DFT results

Within PET-OMAD-S (machine-learned potential), CaGa2Se4 (#82) is found to have a Voigt–Reuss–Hill shear modulus of 13.73 GPa, a Young's modulus (Voigt–Reuss–Hill average) of 35.19 GPa, an elastic stiffness constant C11 of 66.87 GPa, an elastic stiffness constant C12 of 18.79 GPa, an elastic stiffness constant C13 of 20.05 GPa and an elastic stiffness constant C33 of 23.55 GPa. YAl3N4 (Pm) was studied in GW (G0W0@PBE), where its computed bandgap energy equals 3.35 eV. Within PET-OMAD-S (machine-learned potential), ScGeSbTe4 (#119) is found to have a cell volume per atom of 29.4 Å³/atom. Within GGA-PBEsol, ZrTi6N7 (C2/m) is found to have a cell volume per atom of 9.7 Å³/atom. Within GGA-PBE, Ga2O3 (#164) is found to have a computed Eg (direct) of 2.447 eV. In the lab, Ga2O3 (β, C2/m) shows a smallest direct gap of 4.9 eV (ARPES). Within r²SCAN, CoFe (#166) (remark: doubtful: it includes the strain energy of another functional's geometry) is found to have a ΔHf of 0.02 eV/atom. WReS2Te2 (P-6m2) was studied in LDA, where its electronic DOS in a window of about ±0.2 eV centered on the Fermi energy equals 0.339 states/eV per atom. Within SevenNet-l3i5 (machine-learned potential), TaSbO5 (#1) (P1 order with 33% unlike pairs) is found to have a ΔHf of -2.03 eV/atom. CoZnO2 (P3m1) (+1.5% biaxial strain in the (0001) plane, other dimensions held) was studied in GGA-PBE (remark: not the ground state), where its mean magnitude of the group velocity on the Fermi surface equals 1.033 10⁵ m/s, its largest local magnetic moment (spin contribution) equals 2.400 μB, its strain energy equals 3.475 meV/atom and its average in-plane normal stress (+ tensile, − compressive) equals 4.078 GPa. Within MACE-MPA-0 (machine-learned potential), GaAlPSb (#156) is found to have a B0 of 61 GPa. BaTiSi3O9 (P-6c2) (+0.5% biaxial strain in the (10-10) plane) was studied in GGA-PBEsol, where its cell volume per atom equals 13.6 Å³/atom. As measured, unstrained BaTiSi3O9 (P-6c2) has a volume of 13.31 Å³/atom (diffraction). Within HSE, ScAlZrO5 (Amm2) (at 6 GPa) is found to have a computed Eg (direct) of 6.051 eV. LaLuO3 (#156) (+0.8% uniaxial strain along [0001]) was studied in GGA-PBE, where its cell volume per atom equals 14.8 Å³/atom. Si5CGe4 (#160) was studied in GGA-PBEsol, where its cell volume per atom equals 19.0 Å³/atom. GaAlAs2 (#115) (-4.5% biaxial strain in the (001) plane) was studied in GW (G0W0@PBE), where its computed bandgap energy equals 1.42 eV. Within MACE-MPA-0 (machine-learned potential), Ba2ZrTiO6 (#123) (-0.75% biaxial strain in the (001) plane) is found to have a strain energy of 1.597 meV/atom and an average in-plane normal stress (+ tensile, − compressive) of -2.438 GPa. Within LDA, Mg3ZnF8 (#47) is found to have a B0 of 112 GPa. HfSnO4 (#65) was studied in SCAN, where its computed bandgap energy equals 2.90 eV. MgZnSe2 (Cm) was studied in GGA-PBE, where its ΔHf equals -0.94 eV/atom. Within GFN1-xTB (tight binding), WMoSSe3 (#156) is found to have a computed bandgap energy of 1.25 eV. Within MACE-MPA-0 (machine-learned potential), YTlO3 (#155) is found to have a ΔHf of -2.21 eV/atom. MnNbP2 (P-3m1) was studied in GGA-PBE (remark: doubtful: it includes the strain energy of another functional's geometry), where its ΔHf equals -0.73 eV/atom. B2 HfRu (#221) was studied in r²SCAN, where its B0 equals 212 GPa. Within CHGNet 0.3.0 (machine-learned potential), fcc Pd is found to have a Voigt–Reuss–Hill shear modulus of 30.66 GPa, a Young's modulus (Voigt–Reuss–Hill average) of 86.49 GPa, an elastic stiffness constant C11 of 183.1 GPa, an elastic stiffness constant C12 of 150.3 GPa, an elastic stiffness constant C44 of 46.64 GPa and a νH of 0.411. Measurements on it find a shear modulus of 48.3 GPa, a Young's modulus of 123 GPa (polycrystal, conventional grain size), a C11 of 222.13 GPa (single crystal, 293 K, ultrasonic), a C12 of 173 GPa (fcc), a C44 of 70.8 GPa (fcc, single crystal) and a Poisson's ratio of 0.393 (polycrystal, static optical interferometry). Within AM05, Sr2ZrTiO6 (#87) is found to have a computed bandgap energy of 2.65 eV. Within GGA-PBEsol, V2CN (P-3m1) (+2% uniaxial strain along [0001]) is found to have a cell parameter a of 2.760 Å, a cell parameter along the c axis of 10.70 Å, a crystal density of 6.021 g cm⁻³, a mean nearest-neighbour (NN) spacing of 2.076 Å, a shortest V–neighbor distance in the first coordination shell of 2.069 Å and a first-shell V bond distance (max.) of 2.089 Å. Within MACE-MPA-0 (machine-learned potential), InAlO3 (#161) is found to have a Voigt–Reuss–Hill shear modulus of 91.26 GPa, a Young's modulus (Voigt–Reuss–Hill average) of 231.6 GPa, an elastic stiffness constant C11 of 344.3 GPa, an elastic stiffness constant C12 of 148.2 GPa, an elastic stiffness constant C13 of 84.71 GPa and an elastic stiffness constant C33 of 231.5 GPa. Within rVV10, BaBrI (#216) is found to have a cell volume per atom of 43.6 Å³/atom. Si6C5Ge (#8) (+0.5% biaxial strain in the (001) plane) was studied in PET-OMAD-S (machine-learned potential), where its strain energy equals 0.829 meV/atom and its average in-plane normal stress (+ tensile, − compressive) equals 2.206 GPa. A free-standing 2D crystal of CuCl2 (+2% biaxial strain in its plane) was studied in GGA-PBE, where its mean nearest-neighbour (NN) spacing equals 2.294 Å, its separation of the outermost nuclei along the surface normal equals 2.695 Å, its shortest Cu–neighbor distance in the first coordination shell equals 2.294 Å and its first-shell Cu bond distance (max.) equals 2.294 Å. Within revTPSS, Sn3SiGe2N6 (#12) is found to have a computed bandgap energy of 0.00 eV. Within SevenNet-l3i5 (machine-learned potential), InAuO (P-42m) is found to have a ΔHf of -0.26 eV/atom.